W, -1% isotropic strain within the (001) plane by PBE → mean atomic volume 15.9 Å^3/atom [expt.: unstrained W (Im-3m): volume = 15.85 Å³/atom (diffraction)]
B20 CoSi, under 1.5 GPa pressure by LDA → mean atomic volume 10.3 Å^3/atom
Rb2PtC2 (P-3m1, #164), -1.5% isotropic strain within the (0001) plane by PBEsol (remark: doubtful) → hole conductivity effective mass (directional harmonic mean) 0.320 m₀
YPd2Si2 (I4/mmm) by PET-OMAD-S (machine-learned potential) → compression modulus 134 GPa
MgHgS2 (P-4m2), -1% biaxial strain in the (001) plane by PBEsol → calculated E_gap 1.07 eV
PtAl (I41/amd, #141), keeping the PtCu lattice by PBEsol → resistivity–mean free path product in the basal plane 11.48 10⁻¹⁶ Ω m², ρ_0 × λ (∥ c) 13.54 10⁻¹⁶ Ω m²
CdTe, under 1.5 GPa pressure by r2SCAN → lattice parameter a 6.484 angstrom, theoretical density 5.848 g/cm^3, mean NN distance 2.808 angstrom, distance from tellurium to the closest atom in its first coordination shell 2.808 angstrom, longest Te bond length in the first coordination shell 2.808 angstrom, volumetric strain -3.352 % [expt.: CdTe (F-43m) at ambient pressure: a = 6.477 Å, density = 5.85 g/cm³ (300 K)]
TiTaCu2 (P4/mmm, #123) by LDA → mean atomic volume 13.8 Å^3/atom
L21 ScCu2Ga by r2SCAN → DOS within ~0.2 eV of E_F 0.318 states/eV per atom, Fermi velocity averaged over the Fermi surface 6.475 10⁵ m/s
RuB2 (Fddd, #70) by PBEsol → G_H 195.6 GPa, Young's modulus (Voigt–Reuss–Hill average) 487.2 GPa, Hill-averaged Poisson ratio 0.245, longitudinal wave speed c_L in a polycrystal 8.648 km/s, polycrystalline transverse sound velocity 5.024 km/s, Debye temperature Θ_D from the average sound velocity 805.0 K [expt.: RuB2 (Pmmn): Young's modulus = 366 GPa (polycrystal, nanoindentation); RuB2 (orthorhombic, Pmmn): Debye temperature = 701 K (ceramic, calorimetric, heat capacity)]
zinc-blende ZnO, under biaxial strain of +2.4% in the (001) plane, other dimensions fixed by PBE+D3 → lowest q = 0 optical phonon frequency ν_opt (minus sign if imaginary) 350.4 cm-1
cubic CdSe (F-43m, #216), under 3 GPa pressure by HSE06 → calculated E_gap 1.36 eV [expt.: CdSe (zincblende, F-43m) at ambient pressure: band gap = 1.7 eV (300 K)]
YAlN2 (P3m1, #156), -1.5% isotropic strain within the (0001) plane by HSE06@PBE → calculated E_gap 2.88 eV
ZrHfCN (P4/mmm), on the lattice of TiHfCN by PBEsol → mean NN distance 2.201 angstrom, mean distance between the zirconium site and the 6 closest atoms 2.208 angstrom
cubic SrF2 (Fm-3m) by HSE06@PBE → calculated E_gap 9.13 eV
RuO2 (P42/mnm, #136), +1% strain along [110], no Poisson relaxation by PBEsol → electron-phonon mass enhancement parameter λ 1.057, 300 K electron mean free path 4.247 nm